DFT results

## LaNiRuGe2 [F222]
BEEF-vdW results
volume: 18.5 Å³ per atom

## Sn4TeSe3 [Pm-3m]
mBEEF results
volume: 28.2 Å³ per atom

## WPdAu3 [Cm]
EAM (force field) results
volume: 16.9 Å³ per atom

## CrB4 [Pnnm]
r2SCAN results
volume: 7.3 Å³ per atom
measured: CrB4 (Immm): volume = 7.48 Å³/atom (293 K, diffraction)

## ordered Ba0.5Sr0.5Hg2 [F-43m]
r2SCAN results
volume: 29.1 Å³ per atom

## Y3Ni2CuAl3 [P-62m]
MACE-MPA-0 (machine-learned potential) results
volume: 18.6 Å³ per atom

## PbZnSeTe [P3m1]
rVV10 results
volume: 32.6 Å³ per atom

## Fe2Co2Ni [I4mm]
r2SCAN results
volume: 11.2 Å³ per atom